Calculated properties

Task: estimate the RPBE result for ferroelectric LiNbO3 (R3c).
Answer: hole conductivity effective mass (directional harmonic mean) 2.232 m_e

Q: What does HSE06 give for Ga2AlSbAs2 (P3m1)?
A: The calculated lowest direct bandgap is 0.688 eV.

Task: estimate the PBE+U result for CoLi2OF3 (C2/m).
Answer: cell volume per atom 10 Å^3/atom

Task: estimate the LDA result for titanium(III) nitride (biaxially strained by -3% in the (001) plane).
Answer: frequency of the lowest Γ-point optical mode (negative values denote imaginary frequencies) 509.8 cm-1

Task: estimate the PBE result for NbZrSi2O8 (P1) (constrained to the ZrTiSi2O8 lattice) (remark: doubtful).
Answer: near-Fermi-level density of states (DOS, window half-width ≈ 0.4 eV) 0.352 states/eV per atom

Q: What does HSE06 give for a nanosheet of aurous chloride?
A: The calculated lowest direct bandgap is 3.446 eV.

Q: What does LAK give for layered perovskite MoSr2O4 (I4/mmm) (under an applied pressure of 2 GPa)?
A: The cell volume per atom is 14 Å^3/atom.

Q: What does HSE06@PBE give for W2MoO9 (Cmmm) (-1.2% uniaxial strain along [010])?
A: The calculated lowest direct bandgap is 2.614 eV.

Task: estimate the CHGNet 0.3.0 (machine-learned potential) result for Heusler Co2FeGe (Fm-3m).
Answer: cell volume per atom 12 Å^3/atom

Q: What does PBE give for Ge2SiN4 (P2_1/m) (ε_biax = +3% in the (001) plane, all other strains zero)?
A: The ⟨d_NN⟩ is 1.819 Å, the shortest Ge–X distance (X in the first shell) is 1.874 Å and the largest Ge–ligand distance in the first coordination shell is 1.904 Å.

Q: What does PET-OMat-S (machine-learned potential) give for ordered Mg0.4Cd0.6S0.8Se0.2 (Imm2) (remark: without LO-TO splitting)?
A: The ω_max(Γ) is 294 cm-1.

Task: estimate the PBE result for BaSrTi2O6 (Fm-3m).
Answer: cell volume per atom 13 Å^3/atom

Q: What does PBE give for NiSr2TeO6 (I4/m) (remark: not the ground state)?
A: The cell volume per atom is 13 Å^3/atom.
Measurements on NiSr2TeO6 (C2/m) find a volume of 12.34 Å³/atom (diffraction).

Task: estimate the PET-OMat-S (machine-learned potential) result for Ni4Co2Fe (R-3m).
Answer: cell volume per atom 11 Å^3/atom

Task: estimate the PET-OMat-S (machine-learned potential) result for CrTiCN (R3m) (remark: not the ground state).
Answer: frequency of the lowest Γ-point optical mode (negative values denote imaginary frequencies) 138.2 cm-1

Task: estimate the GFN1-xTB (tight binding) result for hexagonal gallium monophosphide.
Answer: c44 31.87 GPa, Poisson's ratio (Voigt–Reuss–Hill average) 0.263, empirical Vickers hardness estimate 5.878 GPa, longitudinal sound velocity v_l (polycrystalline) 5.711 km/s, transverse acoustic velocity v_T in polycrystalline form 3.239 km/s and θ_D from elastic constants 379.6 K
In the lab, GaP (F-43m) shows a Poisson's ratio of 0.31 (single crystal), a longitudinal speed of sound of 6.32 km/s (298 K) and a transverse speed of sound of 3.75 km/s. In the lab, GaP (cubic, F-43m) shows a Debye temperature of 445 K (300 K). In the lab, GaP (sphalerite, F-43m) shows a Vickers hardness of 940 kgf/mm² (50 g load, square pyramid).